DFT results

According to HSE06@PBE, α-SnSe in Pnma has a computed smallest direct gap of 1.147 eV. In experiments on it, the smallest direct gap is 1.2 eV (orthorhombic, 300 K). According to HSE, a (001)-oriented surface of Cd3SSe2 in No. 71 (film 11.8 angstroms in thickness) has a computed smallest direct gap of 0.551 eV. At the rev-vdW-DF2 level, α-germanium monosulfide shows a computed smallest direct gap of 1.173 eV. In the lab, it shows a smallest direct gap of 1.6 eV (single crystal, room-temperature absorption). At the HSE level, a (11-20)-oriented surface of CdZnS2 in No. 160 (film 7.9 angstroms in thickness) shows a computed smallest direct gap of 3.179 eV. At the GLLB-SC level, alpha-GeSe in Pnma shows a computed smallest direct gap of 1.504 eV. In the lab, it shows a smallest direct gap of 1.15 eV (single crystal, room-temperature absorption). According to LDA, a (110)-oriented surface of chalcopyrite copper indium telluride (film 4.3 angstroms in thickness) has a computed smallest direct gap of 1.022 eV. Experimentally, bulk CuInTe2 (I-42d) has a band gap of 0.95 eV. At the GGA-PBEsol level, GeSiO4 in No. 20 shows a computed smallest direct gap of 4.347 eV. At the GGA-PBE level, a (11-20)-oriented surface of PbSnSe2 in No. 166 (film 4.3 angstroms in thickness) shows a computed smallest direct gap of 1.418 eV. According to HSE06@PBE, a (110)-oriented surface of zinc-blende gallium nitride in No. 216 (film 6.4 angstroms in thickness) has a computed smallest direct gap of 2.895 eV. Measurements on bulk GaN (cubic, F-43m) find a band gap of 3.3 eV. At the LDA level, a two-dimensional (2D) nanosheet of Ga2TeSe in No. 8 (3-layer slab) shows a computed smallest direct gap of 0.978 eV. Experiment gives GaTe0.5Se0.5 (alloy, monoclinic, C2/m) a band gap of 1.8 eV (nanostructure, photoluminescence). At the GGA-PBEsol level, HfSiC2 in No. 160 shows a computed smallest direct gap of 1.204 eV. At the LDA level, calcium bromide chloride (CaBrCl) in No. 10 shows a computed smallest direct gap of 4.519 eV. At the r²SCAN level, a (001)-oriented surface of scheelite-type NaO4I (film 8.8 angstroms in thickness) (remark: doubtful) shows a computed smallest direct gap of 2.941 eV. According to LDA+U, ZnSnPAs in No. 9 has a computed smallest direct gap of 0.216 eV. According to HSEsol, magnesium metavanadate (MgV2O6) in No. 12 has a computed smallest direct gap of 4.271 eV. According to PBE+D3, the (010) surface of Al6As5P in Cm (18.1 Å film) has a computed smallest direct gap of 1.525 eV. According to GGA-PBEsol, the (110) surface of Mg2Si in Fm-3m (9.0 Å film) has a computed smallest direct gap of 0.523 eV. Experimentally, bulk Mg2Si (Fm-3m) has a smallest direct gap of 2.17 eV. According to HSE06@PBE, a (110)-oriented surface of rock-salt barium oxide in No. 225 (film 6.0 angstroms in thickness) has a computed smallest direct gap of 2.238 eV. In experiments on bulk BaO (NaCl type, Fm-3m), the smallest direct gap is 3.98 eV (single crystal, 2 K, direct gap at X point). At the HSE06@PBE level, a (010)-oriented surface of GaAl3PAs3 in No. 8 (film 10.0 angstroms in thickness) shows a computed smallest direct gap of 1.879 eV. According to HSE06@PBE, a two-dimensional (2D) nanosheet of Bi2Sb2Se3Te3 in No. 12 (2-layer slab) has a computed smallest direct gap of 0.644 eV. At the HSE06@PBE level, the (311) surface of Na2Te in Fm-3m (8.7 Å film) shows a computed smallest direct gap of 2.074 eV. At the HSE06@PBE level, a (100)-oriented surface of theta-aluminum oxide (film 22.9 angstroms in thickness) shows a computed smallest direct gap of 6.351 eV. Measurements on bulk Al2O3 (α (corundum), R-3c) find a band gap of 9.0 eV (approximate value). According to HSE, a (0001)-oriented surface of beta-tin nitride (film 5.2 angstroms in thickness) has a computed smallest direct gap of 1.133 eV. In experiments on bulk Sn3N4 (γ, spinel, Fd-3m), the band gap is 1.6 eV (direct, approximate). At the GGA-PBEsol level, HZO (HfZrO4) in No. 7 shows a computed smallest direct gap of 4.160 eV. According to r2SCAN+D4, a (11-20)-oriented surface of Al2PAs in No. 160 (film 5.9 angstroms in thickness) has a computed smallest direct gap of 0.546 eV. According to HSE06@PBE, a (001)-oriented surface of zinc metastannate (ZnSnO3) in No. 12 (film 11.8 angstroms in thickness) has a computed smallest direct gap of 3.259 eV. Measurements on bulk ZnSnO3 (R-3) find a band gap of 3.7 eV (powder, optical absorption). At the HSE06@PBE level, a (11-20)-oriented surface of InAlN2 in No. 156 (film 8.3 angstroms in thickness) shows a computed smallest direct gap of 2.099 eV. In experiments on Al0.5In0.5N (alloy, wurtzite, P63mc), the optical gap is 2.56 eV (film, sputtered on sapphire, degenerate n-type 10^20-10^21 cm-3, Burstein-Moss shifted). According to PBEsol+U, a (001)-oriented surface of bronze-phase titanium dioxide (film 12.4 angstroms in thickness) has a computed smallest direct gap of 3.229 eV. In the lab, bulk TiO2 (anatase, I41/amd) shows a smallest direct gap of 3.5 eV. According to HSEsol, a two-dimensional (2D) nanosheet of gold(I) iodide (AuI) in No. 138 (3-layer slab) has a computed smallest direct gap of 2.533 eV. According to HSE06@PBE, a (001)-oriented surface of hafnia (HfO2) in No. 61 (film 10.2 angstroms in thickness) has a computed smallest direct gap of 5.383 eV. As measured, bulk HfO2 (phase not stated) has a smallest direct gap of 5.9 eV. According to HSEsol, a (100) thin film of Al3N2As (film thickness ~10 Å, plane indexed on the ordered lattice, Sb replacing the outermost As atoms) has a computed smallest direct gap of 2.025 eV. According to r²SCAN, a (11-20)-oriented surface of Al3InAsSb3 in No. 160 (film 4.3 angstroms in thickness) has a computed smallest direct gap of 1.290 eV.